DFT results

formula, symmetry, case, measured, method, remark, result
Mg2Cl3Br, P3m1, -, -, PBE+D3(BJ), -, hole mass (harmonic mean over directions) 0.863 m_e; shear modulus (Hill average) 12.64 GPa; Young's modulus (Hill average) 31.82 GPa; elastic constant C11 70.55 GPa; elastic constant C12 18.67 GPa
FeBiO3, Pm-3m, -, -, r²SCAN, -, energy of formation -1.21 eV/atom
C15 NaPt2, -, -, -, r²SCAN, doubtful, density of states within about 0.2 eV of the Fermi level 0.366 states/eV per atom
α-PbO2-type GeO2, -, -, -, PBE, doubtful, hole mass (harmonic mean over directions) 0.733 m_e
Bi1 Na3, #225, -, -, PBEsol, without LO-TO splitting, top optical phonon 152 cm-1
Hf5 Sc1, #189, -, -, PBE, -, density of states within about 0.2 eV of the Fermi level 0.680 states/eV per atom
Co6 Ta1 V1, #187, at 12 GPa, -, PBEsol, -, volume 10.6 Å³/atom
Si2CGe, P-4m2, -, -, PBE+D3(BJ), -, energy of formation 0.31 eV/atom
tetragonal spinel LiZnNbO4, -, +0.8% uniaxial strain along [001], unstrained LiZnNbO4 (P4322): volume = 11.09 Å³/atom (diffraction), PBEsol, -, volume 11.0 Å³/atom
cubic Y2O3, #206, +2.4% biaxial strain in the (001) plane, unstrained Y2O3 (Ia-3): volume = 14.81 Å³/atom (diffraction), MACE-MPA-0 (machine-learned potential), -, volume 15.7 Å³/atom
Sb4 Se1 Te5, -, "two-dimensional crystal, +1% biaxial strain in its plane", -, PBE, -, mean distance to the nearest neighbour 3.034 Å; height between the outermost atoms 7.332 Å; shortest distance from Se to its first shell of neighbours 3.067 Å; longest distance from Se to its first shell of neighbours 3.123 Å
Cd2 Hg1 Mg1 Se4, #8, -, -, r²SCAN, -, density 5.592 g/cm³; mean distance to the nearest neighbour 2.620 Å; lattice constant a 15.95 Å; lattice constant b 4.326 Å; lattice constant c 7.453 Å; β of the conventional cell 117.8 °
Au1 Co1 Li2 Mg4, #166, -1.2% uniaxial strain along [0001], -, PBE, -, density of states within about 0.2 eV of the Fermi level 0.529 states/eV per atom
Cs2Pb2ClBr5, Fmm2, "-2.4% biaxial strain in the (010) plane, other dimensions held", -, PBE0@PBE, -, theoretical smallest direct gap 2.854 eV
Al1 In1 P2, #216, -, -, SevenNet-l3i5 (machine-learned potential), -, energy of formation -0.42 eV/atom
PdRuSi2, P21/m, -, -, MACE-MPA-0 (machine-learned potential), -, volume 14.2 Å³/atom